Task: estimate the DFT (PBEsol) result for CaZn2P2 in P-3m1.
Answer: directional harmonic mean hole mass ⟨1/m_h*⟩⁻¹ 0.216 m0

Task: estimate the DFT (PBEsol) result for Ca5Si3 in I4/mcm (on the lattice of La5Si3).
Answer: density of states within about 0.4 eV of the Fermi energy 0.435 states/eV per atom

Q: What does PET-OMAD-S (machine-learned potential) give for Si3C5 in P-43m?
A: The lowest zone-centre optic mode frequency (negative when imaginary) is 421.8 cm-1.

Task: estimate the HSE06@PBE result for ZrGeSi2O8 in P3 (at 8 GPa).
Answer: calculated energy band gap 6.6 eV

Q: What does r2SCAN+rVV10 give for ordered Ge0.875Sn0.125 in P3m1 (+1% biaxial strain in the (0001) plane)?
A: The V/N is 24 Å³ per atom.

Task: estimate the DFT (PBEsol) result for MgCuAl4O8 in F-43m (+1% uniaxial strain along [001]).
Answer: V/N 9 Å³ per atom

Q: What does DFT (PBEsol) give for a sheet of ordered In0.5Ga0.5S0.5Se0.5 (+0.75% biaxial strain in its plane)?
A: The valence band maximum below the vacuum level is 5.8 eV.

Task: estimate the DFT (PBE) result for Ga2SiO5 in Pnma (-3% biaxial strain in the (010) plane).
Answer: elastic strain energy 15.88 meV/atom and avg. in-plane stress (+ = tension) -6.741 GPa

Q: What does DFT (PBEsol) give for Al2LaGe2 in P-3m1 (-0.75% biaxial strain in the (0001) plane)?
A: The a-axis length is 4.242 Å, the length of lattice vector c is 6.995 Å, the density ρ is 5.152 g/cm^3, the average nearest-neighbor distance ⟨d_NN⟩ is 2.647 Å, the shortest Al nearest-neighbour distance is 2.536 Å and the longest center-to-vertex distance in the Al coordination polyhedron is 2.572 Å.
As measured, unstrained Al2LaGe2 (P-3m1) has a = 4.297, c = 7.013 Å (powder, X-ray diffraction).

Task: estimate the DFT (PBEsol) result for NbW3 in Cmmm.
Answer: V/N 16 Å³ per atom

Q: What does MACE-MPA-0+D3(BJ) (machine-learned potential) give for alpha-V2O5 in Pmmn (-3.6% biaxial strain in the (001) plane)?
A: The V/N is 13 Å³ per atom.
Experiment gives unstrained V2O5 (Pmmn) a volume of 12.80 Å³/atom (292 K, diffraction).

Task: estimate the PBE+D4 result for 2H β-GaSe.
Answer: calculated energy band gap 0.9 eV
As measured, GaSe (P63/mmc) has a band gap of 2.0 eV.

Q: What does DFT (PBE) give for BeCd2SeTe2 in P3m1?
A: The electron effective mass m* is 0.09 m0.

Q: What does PET-OMat-S (machine-learned potential) give for Sb4Ga3BN8 in Pm?
A: The lowest zone-centre optic mode frequency (negative when imaginary) is -450.3 cm-1.

Task: estimate the DFT (PBEsol) result for CuAgCo2 in Cm.
Answer: V/N 12 Å³ per atom

Q: What does DFT (PBEsol) give for Sn4Ag4LaGd in P4mm (-1% biaxial strain in the (110) plane)?
A: The a-axis length is 4.465 Å, the length of lattice vector c is 11.64 Å, the density ρ is 8.605 g/cm^3, the average nearest-neighbor distance ⟨d_NN⟩ is 2.808 Å, the shortest Ag nearest-neighbour distance is 2.583 Å and the longest center-to-vertex distance in the Ag coordination polyhedron is 2.789 Å.

Q: What does DFT (PBE) give for Li2TaNbO6 in R-3 (+0.75% uniaxial strain along [1-100])?
A: The elastic strain energy is 0.337 meV/atom and the uniaxial stress (+ tensile, − compressive) is 1.604 GPa.

Task: estimate the rSCAN result for AlGaCoPd in P4mm.
Answer: calculated energy band gap 0.0 eV

Task: estimate the optB88-vdW result for Al5CuSe8 in F-43m.
Answer: calculated direct band gap 0.605 eV

Task: estimate the r2SCAN meta-GGA result for InLiTe2 in R3m.
Answer: electron effective mass m* 0.11 m0

Q: What does DFT (PBEsol) give for ScInGa2O6 in P3m1 (+0.5% biaxial strain in the (0001) plane) (remark: doubtful)?
A: The directional harmonic mean hole mass ⟨1/m_h*⟩⁻¹ is 0.683 m0.

Q: What does LAK give for ordered W0.5Mo0.5 in Cmmm (-1.2% biaxial strain in the (001) plane)?
A: The density of states within about 0.2 eV of the Fermi energy is 0.455 states/eV per atom and the avg. in-plane stress (+ = tension) is -5.889 GPa.

Q: What does GFN1-xTB (tight binding) give for B2NP in P3m1 (+3% uniaxial strain along [0001])?
A: The calculated energy band gap is 1.0 eV.

Q: What does DFT (PBEsol) give for SrCaTi2O6 in I-42m (-1.5% biaxial strain in the (001) plane) (remark: doubtful)?
A: The directional harmonic mean hole mass ⟨1/m_h*⟩⁻¹ is 1.039 m0.

Task: estimate the MACE-MPA-0 (machine-learned potential) result for Ti2SSe2Te in P-3m1 (remark: doubtful: it includes the strain energy of another functional's geometry).
Answer: ΔE_f -0.9 eV atom⁻¹

Q: What does SCAN give for LiCl in P63mc (-2.4% biaxial strain in the (0001) plane)?
A: The calculated direct band gap is 6.721 eV.
Experimentally, unstrained LiCl (rock-salt, Fm-3m) has a band gap of 9.5 eV (approximate).

Q: What does AM05 give for Ni5PdFeMn in P4/mmm?
A: The density of states within about 0.2 eV of the Fermi energy is 0.778 states/eV per atom, the spin polarization near the Fermi level is -35.13 % and the maximum local spin moment is 3.225 Bohr magnetons.

Task: estimate the DFT (PBEsol) result for a sheet of ordered MoS0.25Se0.25Te1.5 (+3% biaxial strain in its plane).
Answer: average nearest-neighbor distance ⟨d_NN⟩ 2.624 Å, thickness t measured between outermost atomic centres 10.13 Å, shortest Te nearest-neighbour distance 2.673 Å and longest center-to-vertex distance in the Te coordination polyhedron 2.856 Å

Task: estimate the GFN1-xTB (tight binding) result for ordered W0.5Mo0.5Se1.75Te0.25 in Pm (remark: doubtful: it relaxed to a cell whose proportions differ from the given one's by over 8%).
Answer: V/N 19 Å³ per atom

Task: estimate the DFT (PBE) result for Al2In4B2Sb3As5 in Amm2 (remark: doubtful: it includes the strain energy of another functional's geometry).
Answer: ΔE_f 0.0 eV atom⁻¹

Q: What does DFT (PBE) give for SnTiPb2O6 in Pmm2?
A: The electron effective mass m* is 0.60 m0.

Task: estimate the DFT (PBEsol) result for VTa2NbO8 in Imm2.
Answer: ΔE_f -2.7 eV atom⁻¹